Calculated properties

[DD-RSH-CAM with spin-orbit coupling] Sr2ScGaO5 (strontium scandium gallium oxide) in Ima2: theoretical band gap = 6.0 eV
[HSE] Ge2 S6 Si1 in C2/c: theoretical band gap = 2.9 eV
[HSE06 with spin-orbit coupling] silicon monoselenide in Cmc21: theoretical band gap = 1.0 eV
[HSE] AcSb in Fm-3m: theoretical band gap = 0.1 eV
[HSE] alpha-strontium germanate: theoretical band gap = 5.3 eV [experimental value: band gap 5.2 eV (optical transmission)]
[HSE] Bi2WO6 in C2/m: theoretical band gap = 3.3 eV
[HSE] RbBSe3 in P21/c: theoretical band gap = 2.5 eV
[HSE] Ba3Sc2O6 (barium scandium oxide) in I4/mmm: theoretical band gap = 3.4 eV
[r²SCAN] intermetallic BaCaPb in Pnma: theoretical band gap = 0.5 eV
[an optimally tuned hybrid with spin-orbit coupling] Bi2Mg4O9 in P-3c1: theoretical band gap = 3.5 eV
[HSE] MgMnGa4Se8 (magnesium manganese gallium selenide) in P-4: theoretical band gap = 2.8 eV
[HSE] Ba2ZnAs2 (barium zinc arsenide) in Ibam: theoretical band gap = 1.2 eV
[HSE] AgCdGaTe3 in C2221: theoretical band gap = 1.2 eV
[r²SCAN] intermetallic PrNiZn in P-62m (remark: 4f levels left out): theoretical band gap = 0.0 eV
[HSE] Ba3In2O6 (barium indium oxide) in I4/mmm: theoretical band gap = 2.1 eV [experimental value: band gap 2.8 eV (tetragonal, powder)]
[HSE] Ba1 N7 Si4 Y1 in P63mc: theoretical band gap = 4.2 eV [experimental value: optical gap 4.9 eV (for creating an exciton, at an unstated temperature, by diffuse reflectance)]